DFT results

TlCr5Se8 (C2/m) / PBE0 / theoretical band gap 1.6 eV
rock-salt CaO (Fm-3m) / DFT (PBEsol) / lattice constant a 4.767 Å [experimental value: a = 4.811 Å]
La3Te4 (I-43d) / vdW-DF3-opt2 / longitudinal speed of sound 3.66 km/s / transverse speed of sound 1.98 km/s / Debye temperature 207 K [experimental value: Debye temperature = 205 K (calorimetric, low-temperature heat capacity)]
chalcopyrite CdGeP2, geometry from r2SCAN plus rVV10 nonlocal correlation / DFT (r2SCAN) / electronic permittivity 10.8 [experimental value: electronic permittivity = 9.85 (chalcopyrite)]
Ta4CaO11 (P6322) / BLYP (remark: of the electrons alone, at long wavelengths) / refractive index 2.27 / birefringence 0.0504
chalcopyrite CdSiAs2, r²SCAN-relaxed geometry / r2SCAN with independent particles and HSE06's gap, where absorption reaches 1 per μm / theoretical optical gap 1.69 eV [experimental value: band gap = 1.6 eV]
Cs2W3O12Te (P63) / LAK, Reuss's bound, as under hydrostatic pressure / bulk modulus 51 GPa
sinoite (Si2ON2) / PBE+D3 / energy of formation -1.7 eV per atom [experimental value: formation enthalpy = -1.84 eV/atom (powder, 298.15 K, Knudsen-cell mass spectrometry)]